CaYCu4Si4 (P4/mmm, tetragonal) | r²SCAN | average volume per atom: 15.8 A^3/atom
C14H22CoN4O12 (P-1, triclinic) | r2SCAN+rVV10 | average volume per atom: 8.8 A^3/atom
SrGaSiH (P3m1) | r²SCAN | average volume per atom: 18.7 A^3/atom; vs measured: volume 19.00 Å³/atom (diffraction)
SrAu2Al4 (Pnma, orthorhombic) | r²SCAN | average volume per atom: 20.0 A^3/atom
RbTlBe2F6 (Imma) | r²SCAN | average volume per atom: 15.2 A^3/atom
LaPd7As2 (I4/mmm, tetragonal) | r²SCAN | average volume per atom: 17.6 A^3/atom
C18H15N5O (P-1, triclinic) | r2SCAN+rVV10 | average volume per atom: 9.4 A^3/atom
Sc4Sb2AsP (P2/m) | r²SCAN | average volume per atom: 22.4 A^3/atom
Tl3PaPu2S6 (C2/m) | r2SCAN+rVV10 | average volume per atom: 26.9 A^3/atom
C8H10N4O2 (P21/c, monoclinic) | r2SCAN+rVV10 | average volume per atom: 8.4 A^3/atom; vs measured: volume 8.92 Å³/atom (133 K, diffraction)
UTe2Cl2 (C2/m) | r2SCAN+rVV10 | average volume per atom: 31.8 A^3/atom
Li2ZnSn2 (I41/amd) | r²SCAN | average volume per atom: 20.3 A^3/atom
Rh2IrSn4 (C2/m, monoclinic) | r²SCAN | average volume per atom: 21.1 A^3/atom
Sc4Ta2Ga3C3 (C2/c, monoclinic) | r²SCAN | average volume per atom: 15.8 A^3/atom
Ag3BrF5 (C2/m, monoclinic) | r²SCAN | average volume per atom: 16.5 A^3/atom
Lu2Os2Si2C (C2/m, monoclinic) | r²SCAN | average volume per atom: 16.1 A^3/atom
LiTl3F4 (Pmn21, orthorhombic) | r²SCAN | average volume per atom: 19.4 A^3/atom
TlSbTeSe (R3m, rhombohedral) | r2SCAN+rVV10 | average volume per atom: 30.8 A^3/atom
Cs3RbCd2F9 (P-3m1, trigonal) | r²SCAN | average volume per atom: 20.0 A^3/atom
Mg2NbVO6 (R3) | r2SCAN+U | average volume per atom: 10.6 A^3/atom
Hf2TiC3 (Pnma) | r²SCAN | average volume per atom: 11.8 A^3/atom
Fe10Si (C2/m, monoclinic) | r²SCAN | average volume per atom: 11.5 A^3/atom
Y8GeSi3Se4 (R-3m, rhombohedral) | r²SCAN | average volume per atom: 25.0 A^3/atom
Fr2RbEuF6 (Fm-3m, cubic) | r²SCAN | average volume per atom: 23.6 A^3/atom
La3YRu8P8 (P4/mmm) | r²SCAN | average volume per atom: 17.2 A^3/atom
Ti2Al (Cmcm) | r²SCAN | average volume per atom: 16.7 A^3/atom
Na2RhO2F (P-3m1, trigonal) | r²SCAN | average volume per atom: 11.1 A^3/atom
YCo2Ge2 (P4/nmm) | r²SCAN | average volume per atom: 15.8 A^3/atom
CaAu3Al7 (R-3c, rhombohedral) | r²SCAN | average volume per atom: 18.1 A^3/atom
MgGeTe2 (R-3m) | r2SCAN+rVV10 | average volume per atom: 26.5 A^3/atom
Rb3K2TeO6 (C2/m) | r²SCAN | average volume per atom: 18.7 A^3/atom
Na2CaLaF8 (Pmmm, orthorhombic) | r²SCAN | average volume per atom: 14.1 A^3/atom